At the DFT (PBEsol) level, Al3BAs4 in R3m shows a volume of 20.6 Å³ per atom.

According to HSE06@PBE, Li3Na3P2 in P3m1 has a calculated smallest direct gap of 1.815 eV.

At the PET-OMAD-S (machine-learned potential) level, Ag2MgS4Sn in I-4 shows a bulk modulus of 57 GPa.

According to r2SCAN meta-GGA, α-Ti in P6_3/mmc (+2.25% uniaxial strain parallel to [0001]) has a volume of 17.5 Å³ per atom. Experimentally, unstrained Ti (P63/mmc) has a volume of 17.66 Å³/atom (diffraction).

According to DFT (PBEsol), CaO6Ru2Sr in I-42m (at 12 gigapascals) has a density of states within about 0.2 eV of the Fermi level of 0.661 states/eV per atom, a spin polarisation near the Fermi level of -13.53 % and a largest spin moment on one atom of 0.849 μB.

According to MACE-MPA-0 (machine-learned potential), Mg2O6ScTa in Fm-3m has a lowest optical phonon at the zone centre (negative if imaginary) of -286.6 cm⁻¹.

At the DFT (PBE) level, Na3ZnYSe4 in P-43m shows a volume of 28.5 Å³ per atom.

At the r2SCAN meta-GGA level, Nb3Si in Pm-3m shows a volume of 17.0 Å³ per atom. When it is measured, the volume is 18.79 Å³/atom (diffraction).

According to PET-MAD-S 1.6 (machine-learned potential), HfSi4TaTi2 in Pmmm ((001) biaxial strain, ε = -1%) has a volume of 15.3 Å³ per atom.

According to DFT (PBE), L11 CuPt in R-3m ((0001) biaxial strain, ε = -1%) has a density of states within about 0.2 eV of the Fermi level of 0.418 states/eV per atom, a mean Fermi velocity of 7.618 10⁵ m/s and a mean in-plane stress, positive in tension of -4.021 GPa.

At the DFT (PBEsol) level, wurtzite AlAs in P6_3mc (remark: without LO-TO splitting) shows a highest zone-center phonon of 357 cm⁻¹. In the lab, AlAs (zinc blende, F-43m) shows a highest zone-centre phonon of 363 cm⁻¹ (Raman).

According to MACE-MPA-0 (machine-learned potential), Cu2InO4Y in P-3m1 has a lowest optical phonon at the zone centre (negative if imaginary) of 41.07 cm⁻¹.